Calculated properties

According to PBE, the (100) surface of titanium monosilicide (TiSi) (No. 65) (10.8 Å thick) (remark: doubtful: it includes the strain energy of another functional's geometry) has an E_surf of 1.4 J/m2.

According to r2SCAN, a neutral missing silicon atom (site 6 of 6) in SnSi11 (No. 115) (24-atom supercell, Sn-rich conditions) (remark: doubtful: it includes the strain energy of another functional's geometry) has a ΔEf of 3.9 eV.

According to TPSS, AgAl3 (No. 221) (remark: doubtful) has an average DOS within approximately ±0.4 eV of the Fermi level of 0.396 states/eV per atom.

At the r2SCAN+rVV10 level, a neutral missing nitrogen atom (next to 2 Al and 2 B) in AlGaB2N4 (No. 38) (32-atom simulation cell) shows a total spin magnetic moment of the cell of 1 μB and a largest on-site spin moment of 0.170 μB.

According to PBEsol, a NiFeB2(110) slab (No. 38) (6.2 Å thick) has an average DOS within approximately ±0.2 eV of the Fermi level of 0.536 states/eV per atom, a spin polarization near the Fermi level of -7.89 % and a largest on-site spin moment of 0.876 μB.

At the PW91 level, a cadmium substitutional on aluminum (next to 8 Al and 4 Ga) in AlGa (No. 6) (1 out of 16) (remark: doubtful: it includes the strain energy of another functional's geometry) shows an energy of substitution of 0.4 eV.

According to PBEsol, a neutral missing arsenic atom (site 4 of 4) in AlGa3As4 (No. 156) (32-atom cell, μi = μi(pure element)) has a ΔEf of 3.0 eV.

In the lab, Te (hexagonal-rhombohedral, metallic, P3121) shows a density of 6.24 g/cm³. At the PBEsol level, tellurium (Te) (No. 5) shows a lattice parameter along the a axis of 7.434 Å, a cell parameter along the b axis of 4.295 Å, a c of 5.956 Å, a density of 6.686 g/cm3, a mean nearest-neighbor separation of 2.904 Å and an average distance from Te to its 2 nearest neighbors of 2.905 Å.

At the r2SCAN+rVV10 level, the neutral oxygen self-interstitial in rutile-type zirconia (24-atom supercell, O-rich conditions) (remark: doubtful: it includes the strain energy of another functional's geometry) shows a ΔEf of 1.2 eV.

According to PBEsol, neutral krypton in an interstitial position in Sn2Si3C4Ge (No. 8) (30-atom simulation cell) has an average DOS within approximately ±0.4 eV of the Fermi level of 0.132 states/eV per atom.

According to WC, a neutral In interstitial in InGaAl4As6 (P2) (24-atom cell, from the pure elements) (remark: doubtful: it includes the strain energy of another functional's geometry) has a ΔEf of 2.9 eV.

According to HSE03, a GeSc2Te4(100) slab (No. 119) (8.9 Å thick) has a calculated energy band gap of 1.0 eV.

According to PBEsol, NbW2CN2 (C2) has a volume per atom of 10 Å3/atom.

At the r2SCAN level, an Al2NiCo(001) slab (No. 4) (13.7 Å thick) shows a vacuum work function of 4.5 eV.

According to r2SCAN, Co6MgSi5Ge (No. 187) (remark: doubtful: the cell and its end members may not have kept one structure) has a mixing energy relative to MgCo6Ge6 and MgCo6Si6 in the P6/mmm structure of 14.31 meV/atom.

According to r2SCAN+rVV10, Al substituting for Zn in MgZnSnGeO6 (R3) (1 in 4) has a calculated largest Eg near the Fermi energy of 2.932 eV and a calculated energy gap between occupied and unoccupied states of 0.000 eV.

According to MACE-MPA-0 (machine-learned potential), TiHfLa2O7 (No. 74) has an isotropic aggregate VS of 3.547 km s⁻¹ and a θD from the mean sound velocity of 492.5 K.

In the lab, undoped Ca3WO6 (P21/c) shows a band gap of 3.6 eV (powder, diffuse reflectance). According to r2SCAN, a chlorine substitutional on oxygen (site 3 of 3) in double perovskite tricalcium tungstate (4.17% Cl-doped) has a calculated largest Eg near the Fermi energy of 3.222 eV and a calculated energy gap between occupied and unoccupied states of 0.195 eV.

At the LDA level, an Al5In2(100) slab (No. 12) (4.5 Å thick) shows an E_surf of 1.0 J/m2.

According to PBEsol, a W3Ta(110) slab (No. 225) (9.0 Å thick) has a mean nearest-neighbor separation of 2.685 Å, a vertical distance between the film's topmost and bottommost nuclei of 6.760 Å and a shortest nearest-neighbor distance of 2.657 Å.

At the optB88-vdW level, a bcc iron(110) slab (10.0 Å thick) shows an average DOS within approximately ±0.2 eV of the Fermi level of 1.165 states/eV per atom, a spin polarization near the Fermi level of 8.44 % and a largest on-site spin moment of 2.620 μB.

According to r2SCAN, the (100) surface of NbWSi4 (Cmmm) (6.9 Å film) has a vacuum work function of 4.2 eV.

According to r2SCAN, the (100) surface of Cd3Hg2SeTe4 (I-4m2) (9.3 Å film) has an EA of 4.2 eV.

At the HSE06@PBE level, a Zn2SSe(11-20) slab (No. 156) (5.9 Å thick) shows a calculated energy band gap of 3.4 eV.